Computed values

half-Heusler LaPdBi / r2SCAN+rVV10 / calculated band gap: 0.35 eV [experimental value: band gap 0.05 eV (polycrystal, thermal activation of resistivity above room temperature)]
K2SnTeO6 [#146] / HSE06 / calculated band gap: 4.39 eV
Na3MoO4Br [#129] / an optimally tuned hybrid with spin-orbit coupling / calculated band gap: 8.13 eV
Ba2PI [#166] / r2SCAN+rVV10 / calculated band gap: 1.45 eV
TlCu2ICl2 [P21/m] / HSE06 / calculated band gap: 3.31 eV
CsSb4O6Cl [#191] / vdW-DF3-opt2 / calculated band gap: 2.89 eV
YThP2 (yttrium thorium phosphide) [#166] / r2SCAN / calculated band gap: 0.00 eV
CaTe [P63/mmc] / HSE06 / calculated band gap: 2.43 eV [experimental value: CaTe (Fm-3m): optical gap 4.1 eV]
HfSeS [#11] / HSE06 / calculated band gap: 1.43 eV
Sr2FeTiO6 (strontium iron titanium oxide) [#123] / r2SCAN+U / calculated band gap: 0.00 eV
niobium dioxide chloride [#11] / HSE06 / calculated band gap: 3.49 eV
LiPaO3 (lithium protactinium oxide) [#63] / HSE06 / calculated band gap: 4.25 eV
cubic spinel cadmium indate / HSE06 / calculated band gap: 2.53 eV
cubic perovskite potassium magnesium fluoride / r2SCAN / calculated band gap: 8.34 eV
NbIO6 [#149] / HSE06 / calculated band gap: 3.05 eV
NaGaP2S6 [#149] / HSE06 / calculated band gap: 2.44 eV
indium(I) chloride [#63] / DD-RSH-CAM with spin-orbit coupling / calculated band gap: 1.58 eV
barium aluminum niobate [#225] / DD-r2SCANH with spin-orbit coupling / calculated band gap: 5.28 eV
Ba2Rh3In intermetallic [#194] / r2SCAN / calculated band gap: 0.00 eV
InSnF3 [P-1] / HSE06 / calculated band gap: 2.64 eV
TaSe2Cl2 [#2] / HSE06 / calculated band gap: 1.61 eV
wurtzite gallium phosphide [#186] / HSE06 / calculated band gap: 2.17 eV [experimental value: GaP (wurtzite, P63mc): band gap 2.13 eV (nanostructure, 4 K)]
CdGa5Te6 [Cm] / r2SCAN / calculated band gap: 0.00 eV
KCu3Se2 (potassium copper selenide) [#160] / r2SCAN / calculated band gap: 0.00 eV
TlInF6 [R-3] / HSE06 / calculated band gap: 4.75 eV
hP16-WB3 [P63/mmc] / r2SCAN / calculated band gap: 0.00 eV
AgAlGeSe4 [#82] / DD-RSH-CAM with spin-orbit coupling / calculated band gap: 2.97 eV [experimental value: AgAlGeSe4 (phase not stated): band gap 2.02 eV]
BaCu4Se3 (barium copper selenide) [#63] / HSE06 / calculated band gap: 0.68 eV
RaZnOTe [#63] / HSE06 / calculated band gap: 2.28 eV
NaTlF4 (sodium thallium fluoride) [#141] / HSE06 / calculated band gap: 4.04 eV
BaGdSb (barium gadolinium antimonide) [#139] / PBE / calculated band gap: 0.00 eV
CaC6 (calcium carbide) [#194], treated as non-magnetic / r2SCAN+rVV10 / calculated band gap: 0.00 eV [experimental value: CaC6 (R-3m): band gap 0 eV (a metal, no gap)]